Computed values

PBE+D3(BJ) predicts that W4S5Te3 (space group P3m1) (+2% uniaxial strain along [1-100]) has an a of 3.319 Å, a cell length c of 25.43 Å, a ρ of 8.862 g cm⁻³, a mean NN distance of 2.519 Å, a shortest S–neighbor distance in the first coordination shell of 2.416 Å and a longest S bond length in the first coordination shell of 2.454 Å.

DFT-PBE gives Ta2Si3C4Ge (space group P3m1) (remark: doubtful: it includes the strain energy of another functional's geometry) a formation energy per atom of 0.03 eV per atom.

rev-vdW-DF2 predicts that W4S3Te5 (space group Pm) (-1% uniaxial strain along [010]) has an atomic volume of 23.9 Å³ per atom.

DFT-r2SCAN predicts that rutile ZnF₂ (remark: doubtful) has a hole effective mass (harmonic mean over directions) of 1.703 m_e.

DFT-PBEsol gives VO₂ (space group Pnnm) (constrained to the MnO₂ lattice) a net magnetic moment μ of 0.00 μB/atom.

DFT (LDA) predicts that PbGe2SnTe5 (space group P3m1) (at 2 GPa) (remark: doubtful) has a density of states within about 0.2 eV of the Fermi energy of 0.496 states/eV per atom.

WC predicts that a two-dimensional (2D) nanosheet of BiSbS₃ (remark: doubtful) has an ionisation energy of 6.09 eV.

DFT-PBE gives WNb (space group Pm3̄m) an atomic volume of 17.0 Å³ per atom.

vdW-DF-C09 predicts that As₂FeAlO₆ (space group Pmm2) has a calculated band gap Eg of 0.00 eV.

MACE-MPA-0 (machine-learned potential) predicts that NaLaBiI (space group P4/mmm) has an atomic volume of 36.0 Å³ per atom.

SCAN predicts that Zr₅TiN₆ (space group P6̄m2) has a calculated band gap Eg of 0.00 eV.

HSE03 predicts that Mo3ReS8 (space group P-6m2) has a net magnetic moment μ of 0.08 μB/atom.

MACE-MPA-0 (machine-learned potential) gives MgGeNBi (space group P3m1) a formation energy per atom of -0.13 eV per atom.

PET-OMat-S (machine-learned potential) predicts that TiHfN (space group Pm) has an incompressibility of 192 GPa.

Experiment gives SrF2 (Fm-3m) a bulk modulus of 71.4 GPa (at 298 K, by ultrasonic pulse superposition, on a single crystal). PBEsol+D3(BJ) gives cubic SrF₂ an incompressibility of 84 GPa.

DFT-PBEsol gives NbTi₂HfN₄ (space group P2/m) (remark: doubtful: it includes the strain energy of another functional's geometry) a formation energy per atom of -1.75 eV per atom.

PET-OMat-S (machine-learned potential) predicts that GaAlNi₈La₂ (space group P6̄m2) (under +2.25% shear between [11̄00] and [0001]) has an E_strain of 1.282 meV/atom and a shear stress of 1.216 GPa.

DFT-r2SCAN gives GaInO₃ (space group R3c) (+1.5% uniaxial deformation along [0001]) (remark: without LO-TO splitting) a maximum zone-center phonon frequency (no LO-TO splitting) of 650 1/cm.

DFT (LDA) predicts that TaRuCo2 (space group P4/mmm) has a density of states within about 0.2 eV of the Fermi energy of 1.003 states/eV per atom and an average Fermi velocity of 3.369 10⁵ m/s.

DFT-PBEsol gives BiInO3 (space group R32) (+1.5% shear strain between [1-100] and [11-20]) an E_strain of 0.497 meV/atom and a shear stress of 0.730 GPa.

rVV10 gives PtZrS₄ (space group P2/m) (remark: without LO-TO splitting) a maximum zone-center phonon frequency (no LO-TO splitting) of 326 1/cm.

Experimentally, AlN (P63mc) has a Poisson's ratio of 0.24 (ceramic, 298 K, hot-pressed). rev-vdW-DF2 predicts that AlN (space group P-6m2) has a second-order elastic constant C33 of 38.46 GPa, a second-order elastic constant C44 of 35.85 GPa and a Hill-averaged Poisson ratio of 0.294.

WC gives Sn₂Pd₂Mg (space group P4/nmm) (constrained to the EuPd₂Sn₂ lattice) (remark: doubtful) a density of states within about 0.2 eV of the Fermi energy of 0.422 states/eV per atom.

PET-MAD-S 1.6+D3(BJ) (machine-learned potential) predicts that ordered In₀.₇₅Ga₀.₂₅Se (space group P3m1) (-0.75% uniaxial deformation along [11̄00]) has an atomic volume of 28.0 Å³ per atom.

WC predicts that Cs₃Cl₂Br (space group Immm) has a formation energy per atom of -2.19 eV per atom.

DFT-r2SCAN gives ordered Sn₀.₅Si₀.₅C (space group P3m1) (ordered, space group P3m1, 12% unlike pairs) (remark: doubtful: it includes the strain energy of another functional's geometry) a formation energy per atom of 0.36 eV per atom.

As measured, unstrained Au (Fm-3m) has a band gap of 0 eV (a metal, no gap). PBEsol+SOC gives 2H-Au (biaxially strained by +0.8% in the (112̄0) plane) a calculated band gap Eg of 0.00 eV.

DFT (LDA) gives ordered BeSe₀.₇₅S₀.₂₅ (space group P4̄3m) (biaxially strained by -3% in the (111) plane) (remark: doubtful) a frequency of the lowest Γ-point optical mode (negative values denote imaginary frequencies) of 137.0 1/cm.

PBE+D3(BJ) gives Ge₄Si₅C₃ (space group P3m1) a formation energy per atom of 0.73 eV per atom.

LAK gives Hf₂FeNaO₆ (space group Amm2) (remark: not the ground state) a hole effective mass (harmonic mean over directions) of 1.833 m_e and a largest single-site spin moment (m_max) of 4.065 μB.

vdW-DF2 predicts that a two-dimensional (2D) nanosheet of Ni₂CoCl₆ has a net magnetic moment μ of 0.78 μB/atom.

PBE+D4 predicts that a two-dimensional (2D) nanosheet of LiBr (isotropic in-plane strain of +0.8%) has a conduction band minimum below the vacuum level of 1.93 eV.